Computed values

| crystal | symmetry | system | lab value | method | remark | calculated E_g^dir [eV] |
|---|---|---|---|---|---|---|
| BiTeCl | P63mc | - | band gap 0.7 eV (polar hexagonal layered, optical spectroscopy) | HSE06@PBE | - | 1.718 |
| ThLi2N2 | P-3 | at 6 GPa | - | HSEsol | - | 3.383 |
| MoWSe2Te2 | P3m1 | - | - | PBE+D3(BJ) | - | 1.193 |
| PbS2 | I4/mcm | -0.5% biaxial strain in the (100) plane | - | DFT (r2SCAN) | - | 1.041 |
| LiGaO2 | Pna21 | -1.5% uniaxial strain along [010], other dimensions held | unstrained LiGaO2 (Pna21): band gap 5.6 eV (powder, optical band gap) | HSE06@PBE | - | 5.083 |
| SnPbO2 | P4mm | - | - | rev-vdW-DF2 | - | 1.889 |
| Pb2Na2Cl3I3 | P-4m2 | at 2 GPa | - | PBEsol+D3(BJ) | - | 1.927 |
| Zn2SSe | P-4m2 | +2.4% biaxial strain in the (110) plane | - | PBEsol+U | - | 1.944 |
| In4GaAlN6 | P3m1 | - | - | DFT-PBEsol | doubtful: the gap is so narrow that the bands may be crossed or inverted | 0.123 |
| TaScBa2O6 | P4/mmm | -1.2% biaxial strain parallel to (001) | unstrained TaScBa2O6 (Fm-3m): band gap 4.66 eV (powder, diffuse reflectance) | DFT (r2SCAN) | - | 1.670 |
| LiNbO3-type TiMnO3 | - | -0.75% biaxial strain parallel to (0001) | - | DFT-PBEsol | - | 0.791 |
| HfC | P63mc | - | - | HSE06@PBE | - | 1.599 |
| Na4Ag4Se2TeS | I4mm | - | - | HSE06@PBE | - | 1.144 |
| BiCuF4 | R-3m | - | - | HSE03 | - | 2.486 |
| Si3Ge2Sn | Imm2 | -0.5% biaxial strain parallel to (001) | - | HSE06@PBE | - | 0.806 |
| Ge2HfSnO6 | I4mm | at 6 GPa | - | DFT (r2SCAN) | - | 2.794 |
| LaB3O6 | C2/c | (001)-plane biaxial strain: +2.4%, cell clamped out of plane | - | HSE06@PBE | - | 7.699 |
| SiGe7 | P-43m | +2% biaxial strain parallel to (110) | - | DFT (r2SCAN) | doubtful: the gap is so narrow that the bands may be crossed or inverted | 0.268 |
| orthorhombic CaHfO3 | Pnma | +0.5% biaxial strain in the (100) plane | - | DFT-PBE | - | 4.764 |
| NbTaLu2O8 | C2 | - | - | HSE06@PBE | - | 5.835 |
| Y2ScInN4 | I-4m2 | - | - | PW91 | - | 0.870 |
| Al2Ga2P3As | Pm | +1.2% [100] uniaxial strain | - | DFT-PBEsol | - | 1.278 |
| ZrSSe | C2/m | +0.75% uniaxial strain along [010] | - | GFN1-xTB (tight binding) | doubtful: it relaxed to a cell whose proportions differ from the given one's by over 8% | 0.226 |
| Zr3HfO8 | Cmmm | - | - | DFT-PBE | - | 3.420 |
| Al8P5As3 | Pm | - | - | DFT (r2SCAN) | - | 2.067 |
| YSi2TaO8 | I-4m2 | - | - | PBE0@PBE | - | 6.249 |
| zinc-blende BeSe | F-43m | - | smallest direct gap 5.5 eV (zincblende, direct gap at zone centre) | GW (G₀W₀@PBE) | - | 5.832 |
| GeSi7C8 | Pm | - | - | GFN1-xTB (tight binding) | - | 2.417 |
| SnS2 | Fd-3m | - | SnS2 (P-3m1): smallest direct gap 2.88 eV (optical measurement) | hybrid DFT (HSE06) | - | 2.069 |
| HfO2 | I4/m | - | HfO2 (monoclinic, P21/c): smallest direct gap 5.61 eV (powder, 300 K, diffuse reflectance) | r2SCAN+SOC | - | 4.911 |
| WMoSe4 | - | sheet, -1% biaxial strain in its plane | - | DFT-PBE | - | 1.510 |
| GaPO4 | I-4 | - | GaPO4 (P3121): band gap 7.1 eV | DFT-PBEsol | - | 5.093 |